Calculated properties

In experiments on MoF3 (Pm-3m), the volume is 14.81 Å³/atom (diffraction). Within DFT-r2SCAN, tetragonal MoF3 (molybdenum trifluoride) in I4/mmm is found to have an atomic volume of 16 Å³/atom.
Within DFT-r2SCAN, tetragonal YFe2H5 in P4/nmm is found to have a largest atom-resolved magnetic moment of 2.72 Bohr magnetons, a volume magnetization μ_0M of 0.72 T, a magnitude of the spin polarization at the Fermi level of 44 % and an energetic preference for ferromagnetism over the lowest-lying alternative ordering of 8 meV per magnetic atom.